Relaxed structures from a DFT study of Pt on Pb's site in PbS (Fm-3m)

They can include metastable forms and reference structures, such as a clean host or a free molecule. Learned potentials proposed many of the starting structures, and made any amorphous part.

A periodic cell (Pb26PtS27, charge +2), relaxed in r2SCAN+rVV10 with forces of up to 0.15 eV/Å left:
54
Lattice="8.9129 0 -8.9129 0 8.9129 -8.9129 8.9129 8.9129 0" pbc="T T T"
S 8.952 8.907 -15.362
Pb 14.851 11.903 -14.852
S 14.896 14.873 -14.914
S 11.9 11.867 -14.846
Pb 11.906 14.85 -14.843
Pb 8.911 2.969 -11.86
S 8.887 5.986 -11.863
Pb 2.98 8.914 -11.889
S 5.945 8.91 -11.882
Pb 8.93 8.918 -11.93
Pb 11.894 11.908 -11.893
S 14.849 11.855 -11.896
Pb 14.851 14.849 -11.894
Pb 8.914 14.868 -11.857
S 11.812 8.913 -11.825
S 8.891 11.833 -11.843
S 11.831 14.878 -11.849
S 15.364 8.906 -8.957
Pt 8.916 0.009 -8.915
S 8.919 2.453 -8.913
Pb 5.973 2.965 -8.92
Pb 11.855 2.962 -8.914
Pb 2.958 5.95 -8.904
S 5.974 5.981 -8.947
Pb 8.924 5.961 -8.909
S 11.832 5.987 -8.901
S 2.467 8.909 -8.888
Pb 5.902 8.917 -8.9
S 8.917 8.917 -8.916
Pb 11.933 8.917 -8.929
S 5.987 11.829 -8.943
S 11.856 11.839 -8.889
Pb 8.915 11.887 -8.919
Pb 5.974 14.866 -8.919
S 8.907 15.383 -8.931
S 5.989 2.945 -5.989
Pb 8.919 2.959 -5.979
Pb 0.015 5.948 -5.96
S 8.928 5.985 -6.004
S 6.014 8.91 -6.016
S 11.878 8.923 -5.955
S 8.944 11.834 -5.973
Pb 5.943 -0.001 -5.943
Pb 2.989 2.986 -5.934
Pb 5.939 5.923 -5.936
S 2.976 5.963 -5.944
Pb 2.982 8.909 -5.944
Pb 8.901 8.918 -5.898
Pb 5.929 2.981 -2.99
Pb 2.985 5.924 -2.979
S 5.927 5.952 -2.996
Pb 5.938 8.91 -2.983
S 2.931 2.944 -2.933
S 8.879 8.908 -2.472

A periodic cell (Pb26PtS27), relaxed in r2SCAN+rVV10:
54
Lattice="8.9129 0 -8.9129 0 8.9129 -8.9129 8.9129 8.9129 0" pbc="T T T"
S 8.941 8.915 -15.423
Pb 5.965 8.914 -14.873
S 11.892 11.876 -14.857
S 14.862 14.871 -14.876
Pb 5.961 5.933 -11.871
Pb 11.877 5.93 -11.874
S 8.902 5.957 -11.92
S 5.943 8.911 -11.882
Pb 5.963 11.897 -11.87
S 8.906 11.868 -11.91
Pb 11.877 11.898 -11.872
S 14.847 11.87 -11.897
S 11.869 14.871 -11.884
Pb 8.92 2.974 -11.805
Pb 8.939 8.915 -11.839
S 11.812 8.912 -11.834
Pb 8.918 14.854 -11.805
Pb 6.029 2.973 -8.914
Pb 11.813 2.97 -8.913
S 8.915 3.208 -8.915
Pb 8.916 5.931 -8.917
S 5.91 5.957 -8.929
S 11.904 5.957 -8.917
S 2.417 8.916 -8.901
Pb 5.991 8.915 -8.894
S 8.918 8.916 -8.915
Pb 11.846 8.914 -8.934
S 15.418 8.91 -8.943
S 5.919 11.867 -8.926
Pb 8.921 11.899 -8.911
S 11.908 11.869 -8.913
S 8.907 14.613 -8.922
Pb 6.028 14.854 -8.916
Pb 11.804 14.856 -8.915
S 5.953 2.953 -5.96
Pb 8.921 2.971 -6.018
Pb 5.96 5.929 -5.954
Pb 11.876 5.93 -5.957
Pb 2.928 8.913 -5.993
S 6.008 8.912 -6.013
Pb 8.898 8.913 -5.981
S 11.878 8.915 -5.967
Pb 5.961 11.898 -5.954
Pb 11.878 11.897 -5.956
Pb 8.919 14.855 -6.028
S 2.974 5.955 -5.949
S 8.916 5.956 -5.926
S 8.921 11.868 -5.921
Pb 2.963 0.001 -2.96
S 2.96 2.954 -2.968
S 5.931 5.95 -2.987
Pb 5.997 8.915 -2.922
S 8.886 8.91 -2.421
Pt 8.917 8.91 -0.009

A periodic cell (Pb26PtS27, charge -2), relaxed in r2SCAN+rVV10 with forces of up to 0.13 eV/Å left:
54
Lattice="8.9129 0 -8.9129 0 8.9129 -8.9129 8.9129 8.9129 0" pbc="T T T"
Pb 14.869 14.881 -17.801
S 11.846 11.884 -14.87
Pb 17.8 14.879 -14.869
S 8.845 8.908 -14.761
Pb 11.764 8.902 -14.817
S 14.819 14.834 -14.817
Pb 3.138 8.914 -12.045
Pb 5.99 5.913 -11.851
S 8.93 5.89 -11.87
Pb 11.877 5.932 -11.878
Pb 8.918 8.911 -11.881
S 11.894 8.887 -11.902
S 8.931 11.921 -11.866
Pb 11.877 11.88 -11.872
S 14.863 11.889 -11.851
S 11.937 14.784 -11.938
S 6.045 8.901 -11.806
Pb 14.815 8.907 -11.761
Pb 5.99 11.91 -11.846
Pb 8.956 14.955 -11.775
Pt 10.11 17.789 -10.109
Pb 11.772 14.954 -8.957
Pb 5.96 2.938 -8.882
S 8.872 3.063 -8.87
S 5.908 5.909 -8.877
Pb 8.891 5.897 -8.901
S 11.869 5.889 -8.932
Pb 5.99 8.905 -8.906
Pb 11.883 8.91 -8.924
S 5.901 11.904 -8.881
Pb 8.898 11.916 -8.893
S 11.864 11.919 -8.937
S 8.87 14.748 -8.87
S 8.842 8.902 -8.84
S 14.757 8.907 -8.843
S 3.036 8.905 -8.727
Pb 6.007 -0.001 -6.007
Pb 8.884 2.942 -5.959
S 2.935 5.909 -5.951
Pb 11.849 5.905 -5.991
Pb 8.901 8.908 -5.99
S 11.801 8.898 -6.048
Pb 11.852 11.912 -5.988
S 5.903 2.977 -5.905
S 8.879 5.908 -5.906
Pb 5.928 5.977 -5.931
S 5.863 8.902 -5.865
Pb 5.931 11.84 -5.929
S 8.878 11.901 -5.902
S 3.021 2.988 -3.026
S 8.731 8.906 -3.035
Pb 0.036 2.874 -2.865
S 5.95 5.909 -2.935
Pb 2.867 2.868 -0.032

A periodic cell (Pb26PtS27, charge +1, atomic moments summing to 0.8 μB), relaxed in r2SCAN+rVV10 with forces of up to 0.17 eV/Å left:
54
Lattice="8.9129 0 -8.9129 0 8.9129 -8.9129 8.9129 8.9129 0" pbc="T T T"
Pt 8.903 8.897 -17.757
Pb 11.881 11.858 -17.774
S 8.906 8.899 -15.012
S 11.857 11.859 -14.887
S 14.83 14.857 -14.929
Pb 5.963 8.91 -14.841
Pb 8.958 11.872 -14.83
Pb 14.894 11.893 -14.816
Pb 11.93 14.853 -14.8
Pb 8.902 8.909 -12.03
Pb 5.963 5.943 -11.85
S 8.849 5.938 -11.912
S 5.899 8.894 -11.915
S 11.8 8.888 -11.877
S 8.857 11.833 -11.9
S 14.8 11.849 -11.927
Pb 5.971 11.879 -11.856
Pb 11.91 11.885 -11.852
S 11.803 14.847 -11.901
Pb 8.942 14.898 -11.814
Pb 11.847 17.817 -11.841
S 5.902 5.993 -8.969
S 8.924 8.916 -9.004
S 15.37 8.917 -8.954
S 5.972 11.842 -8.963
S 8.909 2.408 -8.929
Pb 6.037 2.944 -8.875
S 11.778 5.93 -8.935
Pb 2.965 5.956 -8.863
Pb 8.958 5.997 -8.871
S 2.436 8.884 -8.882
Pb 5.979 8.917 -8.896
Pb 11.904 8.905 -8.904
Pb 8.962 11.837 -8.873
S 11.835 11.785 -8.934
Pb 6.036 14.89 -8.874
S 8.867 15.39 -8.94
S 5.931 2.936 -6.013
S 2.935 5.93 -5.981
S 8.887 5.946 -6.012
S 5.947 8.898 -6.011
S 11.85 8.894 -5.971
S 8.894 11.839 -6.013
Pb 3.016 2.959 -5.892
Pb 0.039 5.942 -5.913
Pb 5.981 5.931 -5.903
Pb 2.997 8.91 -5.926
Pb 8.934 8.909 -5.841
S 2.9 2.925 -2.979
S 5.881 5.934 -3.02
Pb 5.971 8.912 -2.954
S 8.871 8.891 -3.043
Pb 0.029 2.915 -2.906
Pb 2.998 5.926 -2.931

A periodic cell (Pb26PtS27, charge +1, atomic moments summing to 0.8 μB), relaxed in r2SCAN+rVV10 with forces of up to 0.13 eV/Å left:
54
Lattice="8.9129 0 -8.9129 0 8.9129 -8.9129 8.9129 8.9129 0" pbc="T T T"
S 8.933 8.871 -15.4
Pb 8.925 11.831 -14.897
S 11.865 11.835 -14.867
S 14.857 14.822 -14.909
Pb 14.871 17.792 -14.877
Pb 11.898 14.82 -14.843
S 8.868 5.938 -11.877
S 5.897 8.863 -11.896
Pb 8.932 8.893 -11.869
S 11.812 8.871 -11.867
Pb 5.939 11.847 -11.881
S 8.872 11.795 -11.865
S 14.822 11.825 -11.917
Pb 11.897 11.86 -11.873
S 11.816 14.827 -11.88
Pb 14.857 14.822 -11.878
Pb 11.868 17.795 -11.857
Pb 8.912 2.912 -11.817
Pb 8.911 14.856 -11.815
S 5.934 5.916 -8.953
S 8.891 2.383 -8.919
Pb 2.968 5.938 -8.898
S 11.824 5.929 -8.921
Pb 8.929 5.994 -8.901
S 2.941 8.876 -8.915
Pb 5.808 8.881 -8.929
S 8.921 8.898 -8.917
Pb 12.019 8.887 -8.899
S 14.898 8.869 -8.944
Pb 2.956 11.832 -8.901
S 5.94 11.814 -8.949
Pb 8.927 11.821 -8.907
S 11.837 11.812 -8.915
Pb 14.889 11.829 -8.913
Pb 5.967 14.845 -8.911
S 8.879 15.367 -8.928
S 5.947 2.907 -5.995
S 2.949 5.913 -5.958
S 8.903 5.94 -6.011
S 5.965 8.866 -5.995
Pb 8.904 8.887 -5.963
S 11.875 8.876 -5.974
S 8.906 11.794 -5.996
Pb 8.927 14.849 -5.979
Pb 2.99 2.943 -5.929
Pb 5.948 5.903 -5.939
Pb 2.967 8.88 -5.948
Pb 5.947 11.854 -5.936
S 2.909 2.912 -2.966
Pb 2.979 5.902 -2.961
S 5.904 5.903 -3.006
Pb 5.942 8.881 -2.983
S 8.847 8.868 -2.45
Pt 8.872 8.876 -0.015

A periodic cell (Pb26PtS27, charge -2), relaxed in r2SCAN+rVV10 with forces of up to 0.18 eV/Å left:
54
Lattice="8.9129 0 -8.9129 0 8.9129 -8.9129 8.9129 8.9129 0" pbc="T T T"
S 11.923 11.855 -14.808
S 14.906 14.863 -14.805
S 8.979 8.818 -14.734
Pb 11.806 11.816 -11.968
Pb 14.847 14.886 -11.952
S 8.974 5.873 -11.855
S 5.983 8.931 -11.87
Pb 8.899 8.869 -11.908
S 11.964 8.866 -11.885
S 8.959 11.852 -11.879
S 14.871 11.942 -11.858
S 11.943 14.811 -11.855
Pb 3.044 11.754 -8.961
Pb 8.889 11.852 -8.975
Pb 14.662 12.06 -9.003
S 9.202 3.037 -8.912
S 11.991 5.853 -8.885
S 6.055 6.029 -8.854
Pb 8.915 5.956 -8.934
S 14.881 8.719 -8.894
S 3.106 8.824 -8.896
S 9.04 8.81 -8.889
Pb 5.955 8.916 -8.941
Pb 11.854 8.857 -8.912
S 11.797 11.789 -8.86
S 8.998 14.719 -8.883
Pb 6.023 14.798 -8.941
Pb 11.777 14.865 -8.949
Pt 7.735 1.278 -8.762
S 6.005 11.873 -8.83
Pb 8.794 2.793 -6.127
Pb 14.944 8.938 -6.066
Pb 11.841 5.894 -6.015
Pb 2.931 8.862 -6.001
Pb 11.807 11.826 -5.961
Pb 5.913 11.854 -5.967
Pb 8.894 14.825 -6.019
S 3.021 5.91 -5.91
S 8.957 5.887 -5.897
Pb 5.933 5.971 -5.942
S 5.964 8.916 -5.863
Pb 8.925 8.864 -5.904
S 11.934 8.872 -5.908
S 8.956 11.862 -5.865
S 5.94 3.031 -5.836
Pb 5.909 2.956 -3.018
Pb 2.934 5.913 -2.989
Pb 8.891 5.941 -2.981
S 8.97 8.831 -3.018
Pb 11.821 8.865 -2.966
S 3.023 2.942 -2.943
S 6.004 5.959 -2.93
Pb 5.991 8.91 -2.92
Pb 8.852 11.761 -2.921

A periodic cell (Pb26PtS27, charge -2), relaxed in r2SCAN+rVV10:
54
Lattice="8.9129 0 -8.9129 0 8.9129 -8.9129 8.9129 8.9129 0" pbc="T T T"
S 11.893 11.892 -14.883
S 9.101 8.89 -14.806
S 14.831 14.82 -14.822
Pb 14.738 17.799 -14.739
S 11.963 8.906 -11.962
Pb 5.969 5.907 -11.871
S 8.957 5.909 -11.927
Pb 11.879 11.837 -11.916
Pb 5.969 11.897 -11.867
S 8.96 11.898 -11.907
S 14.899 11.896 -11.881
S 11.931 14.83 -11.919
Pb 8.931 14.863 -11.88
S 6.011 8.911 -11.796
Pb 8.919 8.903 -11.846
Pb 11.828 17.805 -11.84
S 14.818 8.9 -9.1
S 8.974 3.045 -8.962
S 3.088 8.9 -8.983
S 9.016 8.893 -8.998
S 8.967 14.748 -8.955
Pb 11.854 14.862 -8.956
Pb 6.052 2.852 -8.892
S 5.977 5.896 -8.899
Pb 8.933 5.88 -8.948
S 11.947 5.907 -8.946
Pb 5.948 8.897 -8.924
Pb 11.853 8.902 -8.921
S 5.966 11.915 -8.9
Pb 8.931 11.912 -8.945
S 11.933 11.892 -8.943
Pb 6.042 14.927 -8.912
Pt 7.765 0.074 -7.754
Pb 8.846 2.837 -6.085
Pb 3.009 8.901 -6.051
Pb 8.878 14.915 -6.064
S 2.973 5.917 -5.971
Pb 5.949 5.929 -5.97
S 8.909 5.885 -5.963
Pb 11.843 5.901 -5.997
S 11.789 8.903 -6.008
Pb 5.942 11.87 -5.974
S 8.913 11.914 -5.952
Pb 11.837 11.885 -5.997
S 5.902 3.018 -5.891
S 5.925 8.915 -5.944
Pb 8.915 8.89 -5.945
S 8.977 8.897 -3.077
S 3.022 2.975 -3.002
S 5.986 5.92 -2.962
Pb 2.977 5.962 -2.995
Pb 6.049 8.902 -3.021
Pb 8.928 11.833 -2.984
Pb 2.952 2.929 -0.041

A periodic cell (Pb26PtS27, charge +1, atomic moments summing to 0.8 μB), relaxed in r2SCAN+rVV10 with forces of up to 0.13 eV/Å left:
54
Lattice="8.9129 0 -8.9129 0 8.9129 -8.9129 8.9129 8.9129 0" pbc="T T T"
S 8.942 8.916 -15.416
S 11.894 11.877 -14.851
Pb 14.856 11.896 -14.855
Pb 11.892 14.848 -14.855
S 14.877 14.87 -14.894
Pb 8.913 2.962 -11.851
Pb 5.951 5.938 -11.879
S 8.891 5.959 -11.871
S 5.94 8.909 -11.88
S 8.899 11.861 -11.856
Pb 11.889 11.898 -11.888
S 14.845 11.869 -11.896
S 11.853 14.87 -11.872
Pb 8.937 8.915 -11.836
S 11.816 8.913 -11.835
Pb 8.918 14.867 -11.85
S 8.92 2.849 -8.913
Pb 5.982 2.963 -8.917
Pb 11.856 2.961 -8.91
Pb 8.922 5.783 -8.911
S 5.964 5.96 -8.94
S 11.843 5.964 -8.911
S 2.423 8.916 -8.899
Pb 5.992 8.914 -8.896
S 8.917 8.912 -8.915
Pb 11.843 8.914 -8.933
S 15.409 8.91 -8.942
S 5.978 11.859 -8.931
S 11.857 11.865 -8.904
Pb 8.917 12.048 -8.918
Pb 5.986 14.865 -8.918
Pb 11.861 14.866 -8.907
S 8.906 14.977 -8.927
Pb 5.956 0.002 -5.954
S 5.972 2.955 -5.971
Pb 8.923 2.962 -5.977
S 8.921 5.962 -5.99
Pb 2.953 8.914 -5.97
S 6.009 8.912 -6.008
Pb 8.896 8.912 -5.991
S 11.88 8.917 -5.964
S 8.931 11.866 -5.975
Pb 8.928 14.868 -5.972
Pb 2.977 2.979 -5.947
Pb 5.949 5.928 -5.939
S 2.975 5.956 -5.947
Pb 2.965 0 -2.966
S 2.945 2.954 -2.951
Pb 5.948 2.977 -2.971
Pb 2.98 5.93 -2.972
S 5.924 5.948 -2.993
Pb 5.971 8.913 -2.95
S 8.885 8.909 -2.424
Pt 8.916 8.913 -0.007

A periodic cell (Pb63PtS64, charge +2), relaxed in r2SCAN+rVV10:
128
Lattice="-11.8838 0 11.8838 0 11.8838 11.8838 -11.8838 11.8838 0" pbc="T T T"
Pt 0.002 -0.001 -0.001
S -11.883 11.886 2.451
Pb -8.933 11.885 2.95
Pb -5.934 2.98 2.978
S -2.962 2.965 2.963
Pb -8.901 5.947 2.982
S -5.937 5.943 2.965
Pb -2.976 5.938 2.979
Pb -11.881 8.935 2.953
S -8.916 8.92 2.967
Pb -5.942 8.905 2.981
Pb -14.833 11.884 2.952
Pb -5.94 0.001 5.942
Pb -8.904 2.98 5.948
S -5.94 2.965 5.942
Pb -2.977 2.98 5.936
Pb -11.882 5.943 5.943
S -8.918 5.943 5.945
Pb -5.94 5.942 5.943
S -2.962 5.943 5.941
S -11.882 8.934 5.934
Pb -8.902 8.906 5.94
S -5.94 8.92 5.943
Pb -2.977 8.906 5.946
S -14.835 11.885 5.93
S -8.932 11.885 5.936
Pb -5.941 11.885 5.943
S -11.883 14.836 5.935
Pb -11.882 11.886 6.047
Pb -8.932 0.001 8.934
Pb -11.884 2.954 8.933
S -8.92 2.965 8.921
Pb -5.947 2.981 8.906
S -11.884 5.935 8.934
Pb -8.903 5.939 8.907
S -5.942 5.943 8.921
Pb -2.979 5.949 8.903
S -14.851 8.918 8.915
Pb -11.883 8.876 8.876
S -8.915 8.916 8.919
Pb -5.936 8.906 8.906
S -2.963 8.922 8.919
S -17.837 11.885 8.932
Pb -14.893 11.886 8.874
S -11.886 11.885 8.875
Pb -8.874 11.885 8.875
S -5.935 11.886 8.933
S -14.853 14.854 8.914
Pb -11.884 14.894 8.875
S -8.916 14.855 8.918
S -11.884 17.836 8.934
S -11.883 2.451 11.885
Pb -14.834 2.954 11.883
Pb -8.931 2.952 11.885
Pb -17.823 5.943 11.885
S -14.832 5.935 11.883
S -8.931 5.934 11.887
Pb -5.94 5.943 11.885
Pb -11.881 6.048 11.884
Pb -20.814 8.934 11.885
S -17.832 8.933 11.885
Pb -14.89 8.876 11.884
S -11.881 8.875 11.884
Pb -8.872 8.875 11.886
S -5.931 8.934 11.885
Pb -2.948 8.936 11.885
S -21.314 11.885 11.884
Pb -17.719 11.886 11.885
S -14.892 11.885 11.88
Pb -11.882 11.887 11.884
S -8.873 11.885 11.887
Pb -6.045 11.885 11.884
S -2.45 11.886 11.885
S -17.832 14.836 11.884
S -5.933 14.836 11.884
Pb -14.891 14.894 11.882
S -11.883 14.897 11.884
Pb -8.874 14.894 11.886
Pb -11.882 17.724 11.885
S -14.832 17.836 11.883
S -8.931 17.836 11.886
S -11.881 21.316 11.884
S -11.88 5.935 14.835
S -17.83 11.884 14.835
S -5.928 11.885 14.836
Pb -23.765 14.836 14.836
S -20.801 14.848 14.85
S -17.822 17.827 14.849
S -11.88 17.836 14.835
S -14.844 20.804 14.848
S -14.848 8.916 14.851
Pb -11.88 8.876 14.894
S -8.911 8.916 14.855
Pb -14.89 11.885 14.893
S -11.878 11.885 14.894
Pb -8.872 11.885 14.895
Pb -17.828 14.864 14.862
S -14.849 14.854 14.85
Pb -11.88 14.894 14.893
S -8.912 14.852 14.854
Pb -20.785 17.821 14.865
Pb -14.86 17.832 14.863
Pb -17.816 20.789 14.864
Pb -11.882 11.886 17.721
Pb -11.882 5.943 17.826
S -11.881 8.933 17.834
S -14.833 11.885 17.832
S -8.93 11.885 17.838
S -17.824 14.849 17.826
S -11.882 14.836 17.834
Pb -20.789 14.863 17.822
Pb -14.861 14.865 17.83
S -20.801 17.827 17.829
Pb -17.824 17.828 17.827
S -14.846 17.827 17.825
Pb -20.786 20.79 17.834
S -17.823 20.805 17.827
Pb -14.861 20.79 17.82
Pb -11.881 8.936 20.819
Pb -14.831 11.886 20.82
S -14.848 14.85 20.802
Pb -17.82 14.865 20.79
Pb -20.787 17.833 20.79
S -17.826 17.827 20.804
Pb -14.862 17.822 20.788
S -20.802 20.804 20.806
Pb -17.831 20.79 20.79
S -11.882 11.885 21.315

A periodic cell (Pb63PtS64), relaxed in r2SCAN+rVV10:
128
Lattice="-11.8838 0 11.8838 0 11.8838 11.8838 -11.8838 11.8838 0" pbc="T T T"
Pb -5.94 5.942 0.002
S -11.881 11.884 2.392
Pb -14.799 11.884 2.918
Pb -8.969 11.884 2.914
Pb -5.932 2.978 2.966
S -2.96 2.966 2.965
Pb -8.914 5.947 2.969
S -5.939 5.942 2.975
S -8.918 8.918 2.965
Pb -5.947 8.907 2.966
S -5.939 2.966 5.944
Pb -2.962 2.978 5.936
Pb -11.881 5.942 5.944
S -8.908 5.942 5.944
Pb -5.939 5.942 5.944
S -2.969 5.942 5.944
S -11.882 8.926 5.944
Pb -8.917 8.907 5.936
S -5.94 8.918 5.944
Pb -17.823 11.884 5.943
S -14.839 11.884 5.933
S -8.925 11.884 5.936
Pb -5.94 11.884 5.943
S -11.881 14.842 5.944
Pb -11.881 17.826 5.944
Pb -8.917 2.978 5.951
Pb -2.961 8.907 5.951
Pb -11.882 11.884 6.029
S -11.884 11.884 8.837
S -8.919 2.966 8.923
Pb -5.947 2.978 8.921
Pb -14.849 5.938 8.918
S -11.882 5.933 8.905
Pb -8.914 5.937 8.918
S -5.939 5.942 8.914
S -14.856 8.914 8.911
Pb -11.881 8.88 8.916
S -8.907 8.914 8.911
Pb -5.932 8.907 8.922
S -2.961 8.918 8.922
S -17.833 11.884 8.928
Pb -14.888 11.884 8.879
Pb -8.873 11.884 8.877
S -5.933 11.884 8.928
S -14.856 14.854 8.911
Pb -11.881 14.889 8.917
S -8.906 14.854 8.911
Pb -14.849 17.831 8.919
S -11.882 17.834 8.905
Pb -8.913 17.83 8.918
Pb -11.882 2.949 8.996
Pb -20.848 11.884 8.968
Pb -2.91 11.884 8.973
Pb -11.882 20.819 8.996
Pb -14.771 2.949 11.885
Pb -8.993 2.949 11.885
S -11.882 3.254 11.886
S -14.863 5.934 11.885
S -8.901 5.933 11.886
Pb -11.882 5.999 11.885
S -17.824 8.926 11.886
Pb -14.851 8.88 11.886
Pb -8.912 8.879 11.886
S -5.941 8.926 11.886
S -11.883 9.034 11.886
Pt -23.765 11.884 11.884
S -21.373 11.883 11.885
Pb -17.738 11.884 11.885
S -14.93 11.884 11.883
Pb -11.881 11.884 11.886
S -8.834 11.883 11.887
Pb -6.025 11.883 11.885
S -2.389 11.884 11.884
S -11.882 14.733 11.886
S -17.823 14.842 11.886
S -5.94 14.842 11.886
Pb -14.851 14.889 11.886
Pb -8.913 14.888 11.886
Pb -17.824 17.826 11.886
S -14.863 17.835 11.885
Pb -11.882 17.768 11.886
S -8.901 17.834 11.886
S -11.883 20.514 11.885
Pb -14.77 20.819 11.885
Pb -8.992 20.819 11.885
Pb -11.882 2.949 14.774
S -17.83 11.884 14.841
S -5.93 11.884 14.842
S -20.802 14.849 14.849
Pb -17.831 14.861 14.85
Pb -17.816 20.79 14.85
S -14.844 20.802 14.848
Pb -11.881 20.82 14.775
Pb -14.849 5.937 14.853
S -11.881 5.934 14.866
Pb -8.914 5.937 14.853
S -14.856 8.914 14.86
Pb -11.881 8.879 14.855
S -8.906 8.914 14.86
Pb -14.89 11.884 14.894
S -11.879 11.884 14.933
Pb -8.875 11.884 14.892
S -14.856 14.854 14.86
Pb -11.881 14.888 14.855
S -8.906 14.854 14.861
S -17.823 17.826 14.858
Pb -14.849 17.831 14.854
S -11.881 17.834 14.866
Pb -11.881 11.883 17.742
S -11.881 8.926 17.827
S -14.838 11.884 17.834
S -8.924 11.884 17.836
S -17.823 14.85 17.828
S -11.881 14.842 17.827
Pb -20.801 14.861 17.82
Pb -14.846 14.861 17.835
S -20.792 17.826 17.828
Pb -17.823 17.826 17.828
S -14.853 17.826 17.828
Pb -20.801 20.79 17.835
S -17.823 20.801 17.828
Pb -14.845 20.79 17.82
S -14.845 14.85 20.806
Pb -17.816 14.861 20.805
S -17.823 17.826 20.798
S -20.802 20.802 20.806
Pb -17.831 20.79 20.806
S -11.882 11.883 21.376

A periodic cell (Pb63PtS64, charge +1, atomic moments summing to 0.8 μB), relaxed in r2SCAN+rVV10:
128
Lattice="-11.8838 0 11.8838 0 11.8838 11.8838 -11.8838 11.8838 0" pbc="T T T"
Pb -2.941 2.946 0.005
S -11.884 11.89 2.426
Pb -2.941 0.006 2.945
Pb -11.878 8.958 2.94
Pb -5.928 2.981 2.982
S -2.958 2.972 2.972
S -5.932 5.947 2.975
Pb -2.969 5.945 2.977
Pb -8.897 5.952 2.98
S -8.909 8.925 2.974
Pb -5.941 8.915 2.982
S -5.935 2.973 5.949
Pb -2.97 2.978 5.944
Pb -5.935 5.948 5.949
S -2.957 5.948 5.947
Pb -14.853 8.919 5.944
S -11.877 8.938 5.939
Pb -8.9 8.919 5.947
S -5.935 8.922 5.949
Pb -2.969 8.919 5.95
Pb -17.82 11.89 5.95
S -11.877 14.842 5.94
Pb -8.9 2.977 5.954
Pb -11.875 5.948 5.95
S -8.91 5.948 5.951
S -14.832 11.89 5.952
S -8.919 11.89 5.956
Pb -11.877 11.89 6.051
S -8.912 2.972 8.926
Pb -5.943 2.981 8.916
Pb -14.854 5.945 8.919
S -11.878 5.94 8.94
Pb -8.9 5.945 8.921
S -5.936 5.948 8.924
Pb -2.97 5.951 8.918
Pb -17.827 8.916 8.917
S -14.847 8.921 8.92
Pb -11.877 8.884 8.884
S -8.908 8.919 8.922
Pb -5.931 8.915 8.915
S -2.961 8.925 8.923
S -17.843 11.89 8.925
Pb -14.891 11.891 8.913
S -11.881 11.89 8.864
Pb -8.863 11.89 8.916
S -5.922 11.89 8.928
S -14.847 14.86 8.919
Pb -11.878 14.898 8.884
S -8.908 14.861 8.922
S -11.878 17.839 8.94
Pb -11.879 2.939 8.959
Pb -20.814 11.89 8.961
Pb -2.942 11.89 8.95
S -11.884 2.423 11.89
Pb -17.819 5.95 11.891
S -14.829 5.955 11.889
S -8.918 5.955 11.893
Pb -11.877 6.052 11.891
S -17.84 8.926 11.891
Pb -14.889 8.916 11.889
S -11.878 8.864 11.89
Pb -8.861 8.916 11.893
S -5.92 8.928 11.89
Pb -20.813 8.959 11.892
Pb -2.941 8.951 11.89
S -20.804 11.89 11.89
Pb -17.861 11.89 11.889
S -14.805 11.89 11.885
Pb -11.877 11.892 11.89
S -8.9 11.89 11.893
Pb -5.899 11.889 11.891
S -2.886 11.89 11.889
Pt -0.027 11.889 11.891
Pb -20.815 14.821 11.892
S -17.841 14.853 11.891
Pb -14.889 14.866 11.888
S -11.879 14.919 11.89
Pb -8.863 14.866 11.893
S -5.92 14.851 11.89
Pb -11.876 17.73 11.892
Pb -17.82 17.831 11.891
S -14.829 17.825 11.889
S -8.917 17.825 11.893
S -11.882 21.354 11.89
S -11.875 5.939 14.842
Pb -20.816 11.89 14.821
Pb -23.762 14.823 14.823
S -11.875 17.84 14.843
S -14.845 8.92 14.858
Pb -11.875 8.884 14.899
S -8.905 8.92 14.863
S -17.838 11.889 14.853
Pb -14.889 11.89 14.865
S -11.875 11.89 14.916
Pb -8.861 11.891 14.868
S -5.917 11.889 14.852
S -20.793 14.855 14.858
Pb -17.825 14.864 14.865
S -14.845 14.86 14.858
Pb -11.875 14.898 14.898
S -8.905 14.861 14.863
Pb -20.782 17.828 14.864
S -17.816 17.832 14.858
Pb -14.854 17.835 14.861
Pb -17.812 20.798 14.866
S -14.842 20.808 14.856
Pb -11.877 11.891 17.729
S -11.877 8.938 17.839
Pb -17.821 11.89 17.83
S -14.832 11.89 17.821
S -8.918 11.89 17.827
S -11.877 14.842 17.84
Pb -20.783 14.861 17.83
S -17.818 14.857 17.833
Pb -14.854 14.861 17.834
Pb -23.759 17.833 17.833
S -20.794 17.832 17.835
Pb -17.819 17.831 17.833
S -14.841 17.832 17.831
Pb -20.784 20.803 17.838
S -17.819 20.807 17.832
Pb -17.814 14.865 20.799
S -14.845 14.856 20.806
Pb -20.783 17.836 20.805
S -17.819 17.832 20.808
Pb -23.763 20.842 20.843
S -20.795 20.808 20.811
S -11.882 11.889 21.356
